Simulation summary

Experimentally, LuO4P (I41/amd) has a volume of 11.45 Å³/atom (diffraction). r2SCAN predicts that LuO4P (P4/nbm) has a cell volume per atom of 10.4 Å³/atom.

PET-OMat-S (machine-learned potential) gives Mo4RuRh7Co4 (Fmm2) a cell volume per atom of 13.5 Å³/atom.

SevenNet-0 (machine-learned potential) predicts that PbPd4Sc4Sn (P4/m) has a cell volume per atom of 19.8 Å³/atom.

r2SCAN+D3(BJ)-ATM gives S3TeZn4 (R3m) a cell volume per atom of 21.4 Å³/atom.

PBEsol gives SrMgAg2Zn2 (P-3m1) a cell volume per atom of 21.1 Å³/atom.

MACE-MPA-0 (machine-learned potential) predicts that OSc2Zr (Cmmm) has a cell volume per atom of 17.5 Å³/atom.

r2SCAN predicts that Cu5AgZnO8 (Immm) has a cell volume per atom of 12.7 Å³/atom.

HISS predicts that Sc3Ru2Ga (P4/mmm) has a cell volume per atom of 17.0 Å³/atom.

As measured, AlCu2Mn (Fm-3m) has a volume of 13.17 Å³/atom (diffraction). MACE-MPA-0 (machine-learned potential) predicts that AlCu2Mn Heusler alloy has a cell volume per atom of 13.1 Å³/atom.

r2SCAN predicts that LaPS (Pnma) has a cell volume per atom of 23.3 Å³/atom.

optB88-vdW gives Al2As2Ga2PSb (P1) a cell volume per atom of 24.8 Å³/atom.

PBE0 predicts that Ga4SSb2Sn (Fmm2) has a cell volume per atom of 27.1 Å³/atom.

r2SCAN gives BiPd6Y (P4/mmm) a cell volume per atom of 17.2 Å³/atom.

In the lab, ZrAl3 (I4/mmm) shows a volume of 17.28 Å³/atom (diffraction). EAM (force field) predicts that D023 ZrAl3 (I4/mmm) has a cell volume per atom of 18.5 Å³/atom.

PET-OMat-S (machine-learned potential) predicts that NiY3 (Pnma) has a cell volume per atom of 26.2 Å³/atom.

PET-MAD-S 1.6 (machine-learned potential) predicts that WGeAs (C2/m) has a cell volume per atom of 16.9 Å³/atom.

r2SCAN gives As4Ca3Hg2 (C2/m) a cell volume per atom of 24.0 Å³/atom.

PET-OMAD-S (machine-learned potential) predicts that AuHfTa (P4/nmm) has a cell volume per atom of 18.4 Å³/atom.

PBEsol gives Mo2N3Ta (P-31m) a cell volume per atom of 10.1 Å³/atom.

rVV10 predicts that CaI6Sr2 (C2/m) has a cell volume per atom of 43.4 Å³/atom.

PBEsol gives CoIr4 (I4/m) a cell volume per atom of 13.4 Å³/atom.

r2SCAN predicts that Co3Pt3Ti2 (R-3m) (remark: doubtful) has a cell volume per atom of 13.6 Å³/atom.

PET-OMAD-S (machine-learned potential) predicts that Al2PdRu (Cmmm) has a cell volume per atom of 13.5 Å³/atom.

PBEsol predicts that CoFe3Sn4 (Im-3m) (remark: not the ground state) has a cell volume per atom of 14.8 Å³/atom.